Simulation summary

Q: What does r2SCAN give for BiRh2Y5 (I4/mcm)?
A: The compression modulus is 61 GPa.

Task: estimate the r2SCAN result for RbBaZrNbO6 (P4/nmm).
Answer: compression modulus 159 GPa

Task: estimate the r2SCAN result for Ba2C7O (C2/m).
Answer: compression modulus 90 GPa

Task: estimate the r2SCAN result for Ba3O16Rb5Sb3W (P1).
Answer: compression modulus 40 GPa

Task: estimate the r2SCAN result for O11Sb3Tl3 (R-3).
Answer: compression modulus 123 GPa

Task: estimate the r2SCAN result for CHg2NZr3 (R3m).
Answer: compression modulus 134 GPa

Q: What does r2SCAN give for MnN2Ti (P2/c)?
A: The compression modulus is 194 GPa.

Q: What does PBEsol give for O6PtSr4 (R-3c)?
A: The compression modulus is 105 GPa.

Q: What does r²SCAN+rVV10 give for Ir2Sr2Zn (P-3m1)?
A: The compression modulus is 49 GPa.

Q: What does r²SCAN+rVV10 give for Cs2ZnTe2 (P-4m2)?
A: The compression modulus is 21 GPa.

Q: What does r2SCAN give for LiAlGe2N4 (Pc)?
A: The compression modulus is 163 GPa.

Q: What does r²SCAN+U give for copper molybdate (C2/c)?
A: The compression modulus is 5 GPa.
As measured, CuMoO4 (α, P-1) has a bulk modulus of 62 GPa (third-order Birch-Murnaghan fit, B' = 5.1, high-pressure powder XRD).

Q: What does PBEsol give for Fe24Ni23Zr (Fmmm)?
A: The compression modulus is 202 GPa.

Task: estimate the r²SCAN+D4 result for h-boron nitride (P63/mmc).
Answer: compression modulus 142 GPa
Experiment gives it a bulk modulus of 27.4 GPa (hexagonal layered, AA' stacking, 300 K, high-pressure powder XRD in diamond anvil cell).

Task: estimate the r²SCAN+D4 result for SSiTe (P-1).
Answer: compression modulus 14 GPa

Q: What does r2SCAN give for Ca9Cd2CoO36Zr12 (P1)?
A: The compression modulus is 141 GPa.